Calculated properties

## monoclinic Gd2O3 [C2/m], Ce at the Gd position (site 2 of 3), 1 in 12
HSE06 results
calculated largest gap near EF: 2.949 eV
calculated ε(lowest unoccupied) − ε(highest occupied): 2.131 eV
total magnetic moment per cell: 78 Bohr magnetons
highest spin magnetic moment among all atomic sites: 6.849 Bohr magnetons
experimental value: Gd2O3 (C2/m): optical gap 5.1 eV (roughly, at an unstated temperature, by electron energy-loss spectroscopy, on a thinned polycrystal)

## Mg2Cd3SSe4 [Cm]
GW (G0W0@r2SCAN) results
calculated largest gap near EF: 2.212 eV
calculated ε(lowest unoccupied) − ε(highest occupied): 2.212 eV

## Al6Ge5 [R-3c], Sn at the Ge position (6-fold site), 1 in 20
HSE06 results
calculated largest gap near EF: 0.707 eV
calculated ε(lowest unoccupied) − ε(highest occupied): 0.707 eV

## GaAl3N4 [I-42m], O at the N position, 1 in 20
HSE06 results
calculated largest gap near EF: 4.415 eV
calculated ε(lowest unoccupied) − ε(highest occupied): 0.000 eV
experimental value: Al0.75Ga0.25N (alloy, wurtzite, P63mc): band gap 5.25 eV (film, 300 K, deep-UV photoluminescence)

## In4P3As [Pmm2]
TASK results
calculated largest gap near EF: 1.380 eV
calculated ε(lowest unoccupied) − ε(highest occupied): 1.380 eV

## SiWO5 [C2/c], Fe substituting for Si, 1 in 4
r2SCAN results
calculated largest gap near EF: 0.882 eV
calculated ε(lowest unoccupied) − ε(highest occupied): 0.882 eV

## BaAl2Se2Te2 [Cccm], neutral missing Se atom, 28-atom cell
LDA results
calculated largest gap near EF: 1.345 eV
calculated ε(lowest unoccupied) − ε(highest occupied): 1.345 eV

## SrY2Te4 [P2/m], neutral H interstitial, 28-atom cell
HSE06 results
calculated largest gap near EF: 1.442 eV
calculated ε(lowest unoccupied) − ε(highest occupied): 0.000 eV

## AgHg2InTe4 [I-42m]
HSE06 results
calculated largest gap near EF: 0.443 eV
calculated ε(lowest unoccupied) − ε(highest occupied): 0.443 eV

## InSb2O4Br [P4/mmm], Cl at the Br position, 1 in 4
HSE12s results
calculated largest gap near EF: 1.898 eV
calculated ε(lowest unoccupied) − ε(highest occupied): 1.898 eV

## MgZn3O4 [Pmc21]
MN12-SX results
calculated largest gap near EF: 2.816 eV
calculated ε(lowest unoccupied) − ε(highest occupied): 2.816 eV
experimental value: Mg0.25Zn0.75O (alloy, wurtzite, P63mc): band gap 3.8 eV (film, 300 K, optical absorption)

## BaCa2Br6 [P-31m], neutral missing Br atom, 27-atom cell
HSE06 results
calculated largest gap near EF: 3.871 eV
calculated ε(lowest unoccupied) − ε(highest occupied): 1.007 eV
total magnetic moment per cell: 1 Bohr magnetons
highest spin magnetic moment among all atomic sites: 0.064 Bohr magnetons

## cubic MgO2, Ir at the Mg position, 1 in 8
HSE06 results
calculated largest gap near EF: 2.744 eV
calculated ε(lowest unoccupied) − ε(highest occupied): 0.000 eV
total magnetic moment per cell: 1 Bohr magnetons
highest spin magnetic moment among all atomic sites: 0.082 Bohr magnetons
experimental value: MgO2 (Pa-3): optical gap 4.41 eV (nanostructure, UV-Vis absorption)

## TeSe2 [C2], neutral missing Se atom, 24-atom cell
HSE06+D3(BJ) results
calculated largest gap near EF: 0.915 eV
calculated ε(lowest unoccupied) − ε(highest occupied): 0.915 eV

## RhIrB2O6 [R-3]
BLYP results
calculated largest gap near EF: 1.340 eV
calculated ε(lowest unoccupied) − ε(highest occupied): 1.340 eV

## CaAl2O4 [P21/m]
HSE06 results
calculated largest gap near EF: 6.945 eV
calculated ε(lowest unoccupied) − ε(highest occupied): 6.945 eV

## M'-YTaO4 [P2/c], Bi at the Ta position, 1 in 4
LDA results
calculated largest gap near EF: 2.511 eV
calculated ε(lowest unoccupied) − ε(highest occupied): 2.511 eV
experimental value: YTaO4 (P2/c): optical gap 5.1 eV (at an unstated temperature, from absorption and luminescence, on a powder)

## Mg5ZnO6 [P4/mmm], Au substituting for Zn, 1 in 4
HSE06 results
remark: doubtful: the result may owe much to the strain of another method's geometry
calculated largest gap near EF: 1.575 eV

## SnH2F2 [P21], Ga at the Sn position, 1 in 6
HSE06+D3(BJ) results
remark: doubtful
calculated largest gap near EF: 2.093 eV

## chalcopyrite AgAlTe2, Hg at the Ag position, 1 in 8
HISS results
remark: doubtful
calculated largest gap near EF: 1.522 eV
total magnetic moment per cell: 0.500 Bohr magnetons
highest spin magnetic moment among all atomic sites: 0.154 Bohr magnetons
experimental value: undoped AgAlTe2 (I-42d): band gap 2.3 eV

## Ba3SrTa2O9 [P-3m1], S at the O position (6-fold site), 1 in 27
DSH results
calculated largest gap near EF: 5.636 eV
calculated ε(lowest unoccupied) − ε(highest occupied): 5.636 eV

## K2TeBr4I2 [C2/m], neutral missing I atom, 36-atom cell
HSE06 results
calculated largest gap near EF: 1.403 eV
calculated ε(lowest unoccupied) − ε(highest occupied): 1.403 eV
total magnetic moment per cell: 1 Bohr magnetons
highest spin magnetic moment among all atomic sites: 0.413 Bohr magnetons

## BaPbHgO2Br2 [Cm], neutral Pb vacancy, 28-atom cell
r2SCAN+rVV10 results
calculated largest gap near EF: 2.872 eV
calculated ε(lowest unoccupied) − ε(highest occupied): 0.324 eV

## NaAlP2S6 [Fdd2], neutral Li interstitial, 40-atom cell
MGGAC results
calculated largest gap near EF: 3.427 eV
calculated ε(lowest unoccupied) − ε(highest occupied): 0.000 eV

## GaTaO4 [Pbcn]
DD-RSH-CAM results
calculated largest gap near EF: 5.838 eV
calculated ε(lowest unoccupied) − ε(highest occupied): 5.838 eV
experimental value: GaTaO4 (P2/c): band gap 4.61 eV (powder, diffuse reflectance)

## Mg2ZrSnO6 [R3]
r2SCAN results
calculated largest gap near EF: 4.772 eV
calculated ε(lowest unoccupied) − ε(highest occupied): 4.772 eV

## CdSnPSb [I212121], Al at the Sn position, 1 in 8
HSE06 results
calculated largest gap near EF: 0.343 eV
calculated ε(lowest unoccupied) − ε(highest occupied): 0.000 eV

## Li2ZnSnS4 [Pc], Na substituting for Li (site 1 of 2), 1 in 8
HISS results
calculated largest gap near EF: 4.030 eV
calculated ε(lowest unoccupied) − ε(highest occupied): 4.030 eV
experimental value: undoped Li2ZnSnS4 (Pc): band gap 2.87 eV (powder, diffuse reflectance)

## BaNiO3 [P63mc]
PBEsol results
calculated largest gap near EF: 1.029 eV
calculated ε(lowest unoccupied) − ε(highest occupied): 1.029 eV

## Ga2Te5 [I4/m], Cd at the Te position (4-fold site), 1 in 20
HSE06 results
calculated largest gap near EF: 1.574 eV
calculated ε(lowest unoccupied) − ε(highest occupied): 1.574 eV
experimental value: Ga2Te5 (I4/m): smallest direct gap 1.36 eV (film, optical absorption corrected for scattering)

## MgGaAlO4 [C2/m], neutral missing O atom (next to 3 Ga and 2 Mg), 42-atom cell
r2SCAN+D3(BJ) results
calculated largest gap near EF: 3.558 eV
calculated ε(lowest unoccupied) − ε(highest occupied): 3.558 eV

## ZnFePO5 [P-1], Sb at the P position, 1 in 4
HSE06 results
remark: doubtful
calculated largest gap near EF: 3.435 eV